Computed values

| Formula | Space group | System | lab value | Method | Remark | Magnetization M [μB/atom] |
|---|---|---|---|---|---|---|
| CoNi6Cu | P4/mmm | +1.6% uniaxial strain along [001], other dimensions held | - | PBEsol | - | 0.68 |
| VNbO4 | P-6m2, No. 187 | - | - | LDA | - | 0.01 |
| MnNa3CPO7 | P21/m, No. 11 | - | - | PBEsol | - | 0.38 |
| AlNiCuF6 | P321, No. 150 | - | - | PBE+U | - | 0.22 |
| Zn4LaCe | Imm2, No. 44 | ε_biax = +1.5% in the (001) plane, all other strains zero | - | PBEsol | - | 0.08 |
| RhNiMg2O5 | Cc, No. 9 | - | - | PBE+U | - | 0.33 |
| NiPd2Co | P2/m, No. 10 | - | - | PBE | - | 0.81 |
| RuMnAs | P-62m, No. 189 | biaxial ε_∥ = +1.5%, (0001) plane | unstrained RuMnAs (Fe2P type, P-62m): saturation moment per atom = 1.3 μB | LAK | - | 1.49 |
| Pb2MnCa | I4/mmm, No. 139 | - | - | PBE | not the ground state | 0.94 |
| Ni3Pd3FeMn | P-4m2, No. 115 | - | - | SCAN | - | 1.30 |
| Ta2Fe2MnO8 | C2/c, No. 15 | - | - | PBE+U | - | 0.00 |
| Ge2V2Te5 | P-3m1 | - | - | RPBE | - | 0.46 |
| Fe3NiB4 | Pm | - | - | PBEsol | - | 0.28 |
| Cr5Te8 | C2/m | +1% biaxial strain in the (001) plane | unstrained CrTe1.6 (alloy, C2/m): saturation moment per atom = 0.9231 μB (saturation magnetization) | LDA | - | 0.63 |
| VMn3Ag2O8 | R-3m, No. 166 | - | - | PBE+U | - | 0.86 |
| SnCuF6 | R-3, No. 148 | ε_[0001] = +1%, uniaxial | - | PBEsol | - | 0.12 |